We ran derived from a Pourbaix diagram (r2SCAN, with tabulated energies of ions and oxides) on triclinic PbMo6Se6S2 [P-1] and found that its largest driving force per Mo atom to decompose in water at pH 0 from −0.2 to 0.2 V is 0.68 eV.

We ran derived from a Pourbaix diagram (r2SCAN, with tabulated energies of ions and oxides) on rhombohedral HgMo6S8 [R-3] and found that its largest driving force per Mo atom to decompose in water at pH 0 from −0.2 to 0.2 V is 0.61 eV.